fingerite (Cu11V6O26): theory against experiment

Density. Calculations give 4.82 g/cm³ with r²SCAN, 4.89 g/cm³ with r2SCAN+U+rVV10 and 4.78 g/cm³ with r2SCAN+U. In the lab it is 4.776 g/cm³ (fingerite, from X-ray cell).

Volume. Calculations give 11.38 Å³/atom with r²SCAN, 11.22 Å³/atom with r2SCAN+U+rVV10 and 11.47 Å³/atom with r2SCAN+U. In the lab it is 11.49 Å³/atom (diffraction).